DFT results

orthorhombic TiNbSiGe in Pmmm, +1% uniaxial strain parallel to [001]; PBE; density of states within about 0.2 eV of the Fermi level 0.549 states/eV per atom
zinc blende HfC in F4̄3m, +1.5% uniaxial strain parallel to [001]; PBE (remark: doubtful: the gap is so narrow that the bands may be inverted); mean electron effective mass 0.45 m_e
14H-SiC, under biaxial strain of -0.8% in the (0001) plane; Tersoff (force field); volume 9.9 Å³/atom; vs measured: unstrained SiC (P3m1): volume = 10.35 Å³/atom (diffraction)
trigonal WVS₄ in P3̄m1; optB86b-vdW; computed band gap 0.00 eV
rhombohedral Y₃Sc₂Al₂N₇ in R3m, under biaxial strain of -1% in the (0001) plane; PET-OMat-S (machine-learned potential); volume 11.8 Å³/atom
orthorhombic MgZn₅O₆ in C222; PBEsol; computed smallest direct gap 1.005 eV
tetragonal HfZrN₂ in P4/mmm, under biaxial strain of +1.6% in the (001) plane; r2SCAN (remark: without LO-TO splitting); highest zone-center phonon frequency 530 cm-1
PtNi3Ge4 in Cmmm; PBE; density of states within about 0.2 eV of the Fermi level 0.490 states/eV per atom
monoclinic Li₂ZnO₂ in P2₁/c; vdW-DF-cx; mean electron effective mass 0.47 m_e
orthorhombic CaCdS₂O₈ in Amm2; HSE06@PBE; computed smallest direct gap 6.074 eV
MgO, under biaxial strain of +3% in the (001) plane; PBEsol (remark: without LO-TO splitting); highest zone-center phonon frequency 457 cm-1; vs measured: unstrained MgO (rocksalt, Fm-3m): highest zone-centre phonon = 396.5 cm⁻¹ (single crystal, 295 K, infrared reflectance)
In2Pb in Fm-3m, on the lattice of Mg2Pb; PBE; mean Fermi velocity 9.781 10⁵ m/s
LaFeO3 in Pm-3m; PBEsol; formation energy -2.43 eV/atom; vs measured: LaFeO3 (Pnma): formation enthalpy = -1351 kJ/mol, or -2.801 eV/atom (compiled experimental thermochemistry)
rhombohedral As; PET-OMat-S (machine-learned potential); highest zone-centre vibration of the computed cell 246.8 cm⁻¹
cubic CsSnBr₃; r2SCAN; shear modulus (Hill average) 9.88 GPa; Young's modulus (Hill average) 25.82 GPa; elastic constant C11 50.70 GPa; elastic constant C12 7.89 GPa; elastic constant C44 5.54 GPa
ErMnGe in Pnma; PBE; lattice constant a 6.967 Å; lattice constant b 4.109 Å; lattice constant c 7.910 Å; vs measured: a = 6.979, b = 4.079, c = 8.091 Å (diffraction, on the paper's own axes)